Computed values

With hybrid DFT (HSE06), we obtain for Mg₃ZnSeS₂Te [Pmm2, no. 25] (Pmm2-type order, 29% pairs of dissimilar atoms) a theoretical electronic band gap of 2.44 eV.
With PET-OMat-S (machine-learned potential), we obtain for HfRh₆Ga [P4/mmm, no. 123] an elastic stiffness constant C44 of 126.7 GPa, a Poisson's ratio (Voigt–Reuss–Hill average) of 0.326, a polycrystalline longitudinal sound velocity of 5.090 km/s, a polycrystalline transverse sound velocity of 2.586 km/s and a Debye temperature ΘD from the average sound velocity of 351.6 K.
With rev-vdW-DF2, we obtain for Sn₃Br₂I₄ [P3̄m1, no. 164] a ΔHf of -0.88 eV/atom.
Calculations on YAl₃O₆ [R3̄, no. 148] with DFT (r2SCAN) yield a hole effective mass mh* harmonically averaged over directions of 1.393 mₑ, a GH of 111.3 GPa, a Hill-averaged Young's modulus of 279.0 GPa, an elastic stiffness constant C11 of 425.7 GPa and an elastic stiffness constant C12 of 139.9 GPa.
Calculations on Ag7Al3 [C2/m] (+1.5% shear strain between [001] and [010]) with EAM (force field) yield a total energy per atom referenced to zero strain of 0.512 meV per atom and a shear stress of 0.649 GPa.
Calculations on BaTa₃O₈ [P2₁/m, no. 11] with DFT (PBEsol) yield a cell volume per atom of 15.1 Å³ per atom.
With DFT (PBEsol), we obtain for Co₂Pd₂Ni₃ [R3m, no. 160] a magnetic moment of 0.84 μ_B/atom.
With DFT (PBEsol), we obtain for TaNb₂W₃Al₂ [C2, no. 5] a ΔHf of -0.12 eV/atom.
Calculations on Ag₂Al₂S₃Te [C2, no. 5] (uniaxial strain ε = +1.6% along [001]) with DFT (PBEsol) yield a cell volume per atom of 22.7 Å³ per atom.
With rev-vdW-DF2, we obtain for AsSe₂ [C2/m, no. 12] (pressurized to 2 GPa) a cell volume per atom of 23.7 Å³ per atom.
With DFT (r2SCAN), we obtain for Ta₄W₂Mo₃ [P3̄m1, no. 164] a theoretical electronic band gap of 0.00 eV.
Calculations on ZrPd₈ [I4/mmm, no. 139] with SevenNet-l3i5 (machine-learned potential) yield an incompressibility of 173 GPa.
With DFT (PBEsol), we obtain for magnesium hexafluorostannate (MgSnF₆) [R3̄, no. 148] (pressurized to 10 GPa) a cell volume per atom of 10.9 Å³ per atom.
With hybrid DFT (HSE06), we obtain for LiAgC₂ [P6̄m2, no. 187] (under biaxial strain of +1.5% in the (0001) plane) a theoretical Eg (direct) of 3.483 eV, a hole effective mass mh* harmonically averaged over directions of 1.290 mₑ, a total energy per atom referenced to zero strain of 0.956 meV per atom and a half-trace of the in-plane stress tensor (compression negative) of 0.739 GPa.
Calculations on CaMgTi4O10 [Amm2] (+0.5% uniaxial strain along [001]) with hybrid DFT (HSE06) yield a theoretical Eg (direct) of 4.696 eV and a hole effective mass mh* harmonically averaged over directions of 2.083 mₑ.
With DFT (LDA), we obtain for PbGe2Br6 [C2/m] an electron effective mass of 0.36 mₑ.
Calculations on HgCdSTe [R3m] (+1% biaxial strain in the (0001) plane) with PET-OMat-S (machine-learned potential) yield a lowest Γ-point phonon frequency excluding acoustic modes (imaginary reported as negative) of 19.68 cm⁻¹.
Calculations on scandium monotelluride (ScTe) [P6₃/mmc, no. 194] (under biaxial strain of -0.75% in the (101̄0) plane) with hybrid DFT (HSE06) yield a theoretical electronic band gap of 0.00 eV.
With PET-OMAD-S (machine-learned potential), we obtain for Mg3Cu2Zn [Cmmm] an incompressibility of 65 GPa.
With DFT (PBEsol), we obtain for In₂CoAu₃Sn₃ [P3m1, no. 156] (remark: not the ground state) a ΔHf of -0.02 eV/atom.
With r²SCAN+D3(BJ), we obtain for rhombohedral sulphur [R3̄, no. 148] (pressurized to 0.5 GPa) an electron effective mass of 0.89 mₑ.
With DFT (LDA), we obtain for iron monotelluride (FeTe) [P6₃/mmc, no. 194] a magnetic moment of 0.55 μ_B/atom.
Calculations on moganite (SiO2) [C2/c] (+1.6% biaxial strain in the (010) plane) with DFT (r2SCAN) yield a cell volume per atom of 13.1 Å³ per atom. Experiment gives unstrained SiO2 (C2/c) a volume of 12.67 Å³/atom (298 K, diffraction).
With PET-MAD-S 1.6 (machine-learned potential), we obtain for Sc4SiSe2S [Fmmm] a cell volume per atom of 19.9 Å³ per atom.